Computed values

Compound & Space group & System & observed & Method & Result \\
\hline
AlFrSiO$_{4}$ & F$\bar{4}$3m & temperature: 300 & - & self-consistent phonons (a learned potential corrected by r2SCAN, on DFT's structure as the potential relaxed it when warm) & lowest static phonon frequency in the supercell at room temperature (SCPH, r2SCAN-corrected potential) 53 1/cm; static ω of the softest cell-doubling phonon (T = 300 K, SCPH, r²SCAN-corrected ML potential) 58 1/cm; static SCPH frequency of the lowest zone-center optical mode at room temperature using an r2SCAN-corrected MLIP 112 1/cm; static frequency of the softest zone-centre optic mode, when that mode is polar, from SCPH at room temperature using an r²SCAN-corrected interatomic potential 112 1/cm; σ^A (300 K, SCPH, r²SCAN-corrected ML potential) 0.18; mean atomic volume at room temperature by SCPH with an r²SCAN-corrected machine-learned force field 17.05 Å^3/atom \\
ZnCaGe & P$\bar{6}$m2 & - & - & r²SCAN & volumetric mass density 4.52 g/cc; ΔE vs. competing phases 19 meV per atom; cohesion energy 3.08 eV/atom; DOS at the Fermi level 0.27 per eV per atom \\
YSeF & Cmcm & - & - & r²SCAN & high-frequency dielectric constant 5.18 \\
BiAl2Te2 & P-3m1 & temperature: 300 & - & r2SCAN+D4 & largest principal value of the lattice thermal conductivity tensor at room temperature from r²SCAN with van der Waals interactions 6.2 W/m·K; smallest principal value of the lattice thermal conductivity tensor at room temperature from the Boltzmann transport equation with r²SCAN 0.25 W/m·K; r2SCAN+rVV10 anisotropy ratio (max/min) of the lattice thermal conductivity at room temperature 24.8; isotropic average of the lattice thermal conductivity tensor at room temperature without isotopic disorder (phonon Boltzmann equation, r2SCAN meta-GGA) 4.46 W/m·K; mean fractional phonon linewidth at room temperature from r²SCAN Boltzmann transport calculations 1.1 %; phonon mean free path at which the normalized cumulative κ$_{L}$ reaches 0.5 (BTE with r2SCAN, T = 300 K) 27.2 nm \\
ZnNaAs & Pca2$_{1}$ & - & - & r²SCAN & calculated energy band gap 1.10 eV \\
OsSi$_{2}$ & C2/m & - & - & r²SCAN & K$_{0}$ 219 GPa \\
Rb$_{2}$Br$_{3}$ClF$_{2}$ & P4/nmm & - & - & HSE06 & calculated E$_{g}$^dir 3.36 eV \\
α-PbO2-type SnO$_{2}$ & - & - & SnO2 (P42/mnm): electron mass 0.3 m_e (density-of-states) & r²SCAN & conduction-band density of states effective mass 0.21 m_0; effective electron mass m$_{n}$* in the direction of lowest mass 0.21 m_0; heaviest principal electron mass 0.22 m_0; interband spacing to the next-higher band at the electron band edge 4.92 eV; density of states effective mass of holes m$_{dh}$ 9.69 m_0; minimum eigenvalue of the hole effective-mass tensor 3.20 m_0 \\
NaBe2F5 & P321 & - & - & r2SCAN, of the electrons alone, at long wavelengths & n$_{max}$ − n$_{min}$ 0.001; n 1.368 \\
Zr$_{2}$Ba$_{5}$O$_{9}$ & P2/c & - & - & r²SCAN & net magnetization 0.00 μ_B/atom \\
VNa$_{3}$SeS$_{3}$ & Cc & - & - & r²SCAN & net magnetization 0.00 μ_B/atom \\
YNi4B & P6/mmm & - & - & r2SCAN+rVV10 & volume per atom 12.0 Å^3/atom \\
ThReAl & Imma & - & - & PBEsol with the coupling to phonons & electronic specific heat coefficient γ 10.18 mJ/(mol K²) \\
CuNa$_{3}$I$_{4}$ & I$\bar{4}$3m & no spin & - & r2SCAN+rVV10 & formation enthalpy -1.05 eV/atom \\
BiSbCl$_{2}$ & C2/m & - & - & r2SCAN+rVV10 & formation enthalpy -0.78 eV/atom \\
YAgS$_{2}$ & Fd$\bar{3}$m & - & - & HSE06 & calculated E$_{g}$^dir 3.32 eV \\
BaCO3 & P63mc & - & BaCO3 (Pnma): volume 15.23 Å³/atom (298 K, diffraction) & PBE & volume per atom 15.7 Å^3/atom \\
V$_{2}$CaO$_{6}$ & C2/m & - & - & r2SCAN, of the electrons alone & n$_{max}$ − n$_{min}$ 0.241; n 1.983 \\
Si$_{2}$Cl$_{3}$F & Cm & - & - & r2SCAN+rVV10 with independent particles and HSE06's gap, at long wavelengths & static birefringence Δn (IPA) 0.249; static refractive index in the independent-particle approximation 1.82 \\
LiAuAl2 & Fm-3m & - & - & r²SCAN & current spin polarisation (positive for majority spin) 0.0 %; smallest unscreened plasma frequency for any polarisation direction 4.75 eV; maximum plasma frequency over all directions 4.75 eV; resistivity–mean free path product 20.6 10⁻¹⁶ Ω m²; ρλ figure of merit along the optimum axis 20.6 10⁻¹⁶ Ω m²; resistivity × electron MFP, worst axis 20.6 10⁻¹⁶ Ω m² \\
GaMgSr & P4/nmm & - & - & r²SCAN & net magnetization 0.00 μ_B/atom \\
Al$_{3}$ZnLiAs$_{4}$ & P6$_{3}$mc & - & - & HSE06+D3 & calculated E$_{g}$^dir 2.24 eV; volumetric mass density 4.16 g/cc \\
ScGe$_{2}$Cl$_{6}$F & P$\bar{6}$m2 & - & - & the Bethe-Salpeter equation (on r2SCAN's bands) & BSE binding energy of the lowest singlet exciton 0.343 eV; E(S$_{1}$) − E(T$_{1}$) 0.200 meV \\
K2SnO3 & Cmc21 & - & - & r²SCAN & net magnetization 0.00 μ_B/atom \\
GaErO$_{3}$ & P6$_{3}$cm & - & - & r²SCAN & K$_{0}$ 184 GPa \\
ReNaN$_{2}$ & P6$_{3}$/mmc & temperature: 300 & - & r²SCAN & max. principal κ$_{L}$ (300 K, BTE, r2SCAN) 102.02 W/m·K; lattice thermal conductivity along the least conductive direction at room temperature (r2SCAN) 9.44 W/m·K; r2SCAN anisotropy ratio (max/min) of the lattice thermal conductivity κ$_{L}$ at room temperature 10.8; isotropic average of the lattice thermal conductivity tensor at room temperature without isotopic disorder (phonon Boltzmann equation, r2SCAN meta-GGA) 72.53 W/m·K; mean fractional phonon linewidth at room temperature from r²SCAN Boltzmann transport calculations 0.5 %; phonon mean free path at which the normalized cumulative κ$_{L}$ reaches 0.5 (BTE with r2SCAN, T = 300 K) 106.7 nm \\
Nb$_{2}$PI$_{2}$ & P$\bar{3}$m1 & - & - & PBE & calculated energy band gap 0.00 eV \\
LiIO3 & P63 & - & - & r2SCAN+rVV10 & pressure dependence of the mean index of refraction d⟨n⟩/dP 26.92 10⁻³ per GPa; maximum stress-optic constant C 8.92 per TPa; max. AOFM for longitudinal acoustic waves 21.8 10⁻¹⁵ s³/kg; max. Brillouin FOM (n⁷p²/ρv) 546.4 10⁻⁹ m² s/kg \\
ZnTl$_{4}$B$_{4}$O$_{9}$ & C2 & - & - & HSE06 & calculated E$_{g}$^dir 2.46 eV \\
Sn3Mo4Te8Cl6 & P312 & - & - & HSE06 & calculated E$_{g}$^dir 1.46 eV \\
PtSrNaH$_{6}$ & F$\bar{4}$3m & - & - & r²SCAN & r2SCAN logarithmically averaged phonon energy ħω_log 60.6 meV; clean-limit London penetration depth (r2SCAN) 72 nm; r2SCAN superconducting coherence length in the clean limit 1208 nm; twice the first moment of the Eliashberg function α²F(ω) in r2SCAN 5652 meV² \\
SnTl$_{4}$S$_{3}$ & I4cm & - & SnTl4S3 (P4/ncc): volume 27.26 Å³/atom (diffraction) & r2SCAN+rVV10 & volume per atom 27.0 Å^3/atom \\